DFT results

CsCl-type zirconium cobalt by DFT-r2SCAN -> energy of formation -0.3 eV per atom [expt.: formation enthalpy = -71.6 kJ/mol (298 K, direct synthesis calorimetry)]
CaLaNiMoO6 [Pc] by r²SCAN+U -> volume 12 Å³ per atom
GaNb$_4$Se$_4$Te$_4$ [R3m, rhombohedral] by r²SCAN+rVV10 -> energy of formation -0.8 eV per atom
CGaMo$_2$ MAX phase by DFT-r2SCAN -> bulk modulus 204 GPa
HgK$_2$S$_4$Sn [I$\bar{4}$2m, tetragonal] by DFT-HSE06 -> computed band gap 2.9 eV
As$_2$F$_{12}$Pd [P$\bar{1}$, triclinic] by r²SCAN+rVV10 -> volume 12 Å³ per atom
AgFe$_3$Pt$_4$ [P4/mmm, tetragonal] by DFT-r2SCAN -> shear modulus 68 GPa, Young's modulus 184 GPa
CaPtSi3 [I4mm] by DFT-r2SCAN -> density 6.04 g/cm³, energy above competing phases 12 meV/atom, cohesive energy 5.04 eV/atom, states at Fermi level 0.27 per eV per atom
HOSm [P4/nmm, tetragonal] by DFT-r2SCAN -> density 6.78 g/cm³, energy above competing phases 8 meV/atom
Fe$_7$Ga [I4/mmm, tetragonal] by DFT-r2SCAN -> largest atomic moment 2.71 μB, magnetisation 2.18 T, size of the spin polarisation at Fermi level 35 %, lead of parallel spins over the best other order 82 meV per magnetic atom
AlHO$_4$Si phase Egg, (110) surface plane by r²SCAN+rVV10 (remark: perhaps lowered by a distortion) -> surface energy 1.4 J/m²
Cd$_2$PSb$_3$Si$_2$ [C2, monoclinic], (31$\bar{1}$) surface plane by DFT-r2SCAN (remark: may be polar) -> surface energy 0.6 J/m²
La$_3$Si$_4$Th$_3$ [Amm2, orthorhombic], (113) surface plane by DFT-r2SCAN -> surface energy 1.1 J/m²
wurtzite LaN [P63mc] by r²SCAN+rVV10 -> relative energy of the rock-salt form -46 meV per atom
BiMn$_2$O$_6$Sr [I4mm, tetragonal] by DFT-r2SCAN -> density 7.19 g/cm³, energy above competing phases 21 meV/atom, cohesive energy 4.91 eV/atom, states at Fermi level 0.10 per eV per atom
antimony orthophosphate [P2$_1$/m, monoclinic] by G0W0 with spin-orbit coupling -> computed band gap 6.6 eV